DFT results

| Crystal | Space group | lab value | Theory | Result |
|---|---|---|---|---|
| Cs3Cr2Cl7F2 | Cm | - | r2SCAN+U | net magnetization 0.00 μ_B/atom |
| LaMnOP | P4/nmm, No. 129 | ordered moment 3.28 μB (ZrCuSiAs type tetragonal, powder, for Mn, neutron diffraction) | r2SCAN+rVV10 | maximum atomic magnetic moment μ$_{max}$ 3.69 μ_B; μ$_{0M}$ 0.00 T; FM stabilisation energy against the most favourable competing order -530 meV per magnetic atom |